First-principles data

compound	space group	case	theory	remark	result	experimental value
Sr3ZnPtO6	R-3c	B substituting for Zn, 1 in 4	r2SCAN+rVV10	-	theoretical width of the largest electronic gap close to EF 1.629 eV; theoretical energy of the lowest unoccupied state relative to the highest occupied state 0.017 eV	-
Sr2FeNbO6	Fm-3m, #225	-	HSE	not the ground state	theoretical width of the largest electronic gap close to EF 2.653 eV; theoretical energy of the lowest unoccupied state relative to the highest occupied state 2.653 eV; maximum atom-resolved spin moment 4.187 Bohr magnetons	band gap = 2.06 eV (cubic double perovskite)
orpiment (As2S3)	P21/c	Br substituting for S (site 1 of 3), 8.33% Br	r2SCAN+D3(BJ)	-	theoretical width of the largest electronic gap close to EF 0.876 eV; theoretical energy of the lowest unoccupied state relative to the highest occupied state 0.000 eV	undoped As2S3 (monoclinic, P21/c): band gap = 2.6 eV
Y6RuI10	P-1	neutral I interstitial, 34-atom cell	GW (G0W0 from r2SCAN)	-	theoretical width of the largest electronic gap close to EF 0.952 eV	-
SrPbHf2O6	Imm2, #44	neutral vacant oxygen site (Va_O) (site 2 of 3), supercell of 30 atoms	HSE	-	theoretical width of the largest electronic gap close to EF 2.101 eV; theoretical energy of the lowest unoccupied state relative to the highest occupied state 1.721 eV	-
Zr3GeO8	I-42m, #121	manganese substitutional on zirconium (Mn_Zr) (8-fold site), 1-in-6 replacement	HSE	doubtful	theoretical width of the largest electronic gap close to EF 1.534 eV	-
Ga3AlB4N8	P3m1	-	DD-RSH-CAM	-	theoretical width of the largest electronic gap close to EF 5.083 eV; theoretical energy of the lowest unoccupied state relative to the highest occupied state 5.083 eV	-
Hg6SSe5	C2, #5	-	DD-RSH-CAM	-	theoretical width of the largest electronic gap close to EF 1.653 eV; theoretical energy of the lowest unoccupied state relative to the highest occupied state 1.653 eV	-
Cs2LuAgBr6	Fm-3m, #225	-	DD-RSH-CAM	-	theoretical width of the largest electronic gap close to EF 5.651 eV; theoretical energy of the lowest unoccupied state relative to the highest occupied state 5.651 eV	-
Mg2PbMnO6	R3, #146	neutral vacant oxygen site (Va_O) (site 2 of 2), supercell of 40 atoms	DD-r2SCANH	-	theoretical width of the largest electronic gap close to EF 1.967 eV; theoretical energy of the lowest unoccupied state relative to the highest occupied state 1.967 eV; net spin magnetization integrated over the cell 12 Bohr magnetons; maximum atom-resolved spin moment 2.753 Bohr magnetons	-
CdZn3Se4	Cm	In substituting for Cd, 1 in 4	HSE	-	theoretical width of the largest electronic gap close to EF 1.725 eV; theoretical energy of the lowest unoccupied state relative to the highest occupied state 0.000 eV	CdZn3Se4 (alloy, F-43m): band gap = 2.46 eV (film, 15 K, photoluminescence)
Mg2HgS3	Fdd2, #43	-	B1WC	-	theoretical width of the largest electronic gap close to EF 2.728 eV; theoretical energy of the lowest unoccupied state relative to the highest occupied state 2.728 eV	-
wurtz-stannite MgCu2SiS4	-	selenium substitutional on magnesium (Se_Mg), 1-in-4 replacement	LMBJ	-	theoretical width of the largest electronic gap close to EF 1.320 eV; theoretical energy of the lowest unoccupied state relative to the highest occupied state 1.320 eV	undoped MgCu2SiS4 (orthorhombic, Pmn21): band gap = 3.2 eV
Ga3Al5N8	Pm, #6	magnesium substitutional on aluminum (Mg_Al) (site 3 of 4), 1-in-10 replacement	HSEsol	-	theoretical width of the largest electronic gap close to EF 4.244 eV; theoretical energy of the lowest unoccupied state relative to the highest occupied state 0.000 eV	-
TiSi3C4	P3m1, #156	tantalum substitutional on titanium (Ta_Ti) (site 2 of 2), 12.5% Ta doping	HSE	-	theoretical width of the largest electronic gap close to EF 0.924 eV; theoretical energy of the lowest unoccupied state relative to the highest occupied state 0.000 eV; net spin magnetization integrated over the cell 1 Bohr magnetons; maximum atom-resolved spin moment 0.152 Bohr magnetons	-
In3GaAl2As6	Cm, #8	neutral vacant arsenic site (Va_As) (next to 2 Ga and 2 In), supercell of 36 atoms	r2SCAN+rVV10	-	theoretical width of the largest electronic gap close to EF 0.567 eV; theoretical energy of the lowest unoccupied state relative to the highest occupied state 0.000 eV	-